First-principles data

## Pb6SnTe7 (R-3m)
r2SCAN results
cell volume per atom: 34.5 Å³ per atom

## Nb4AuC2S (P-6m2)
PBEsol results
cell volume per atom: 14.0 Å³ per atom

## CaGa2SiP4 (I-42m)
PBEsol results
cell volume per atom: 21.8 Å³ per atom

## Hf2N2S (P-3m1), uniaxial [0001] strain of +2.25%
PBEsol results
cell volume per atom: 14.2 Å³ per atom

## LaH2I (R-3m)
HSE06+D3(BJ) results
cell volume per atom: 19.5 Å³ per atom

## BiAlO3 (Cm)
r2SCAN results
cell volume per atom: 11.9 Å³ per atom

## Sr2TeI2 (P-3m1), ε_biax = +2% in the (0001) plane
LDA results
cell volume per atom: 39.6 Å³ per atom

## In2Al2PSbAs2 (Pm)
r2SCAN results
cell volume per atom: 26.3 Å³ per atom

## Cs2YScS4 (P-3m1)
MS-PBEl results
cell volume per atom: 28.4 Å³ per atom

## In4AuSb5 (I-4)
PBEsol results
cell volume per atom: 33.4 Å³ per atom

## tetragonal barium metaplumbate (I4/mcm)
AM05 results
cell volume per atom: 15.9 Å³ per atom
measured: BaPbO3 (C2/m): volume 15.47 Å³/atom (diffraction)

## Ca3SeSi2C (Cmmm)
r2SCAN results
cell volume per atom: 27.6 Å³ per atom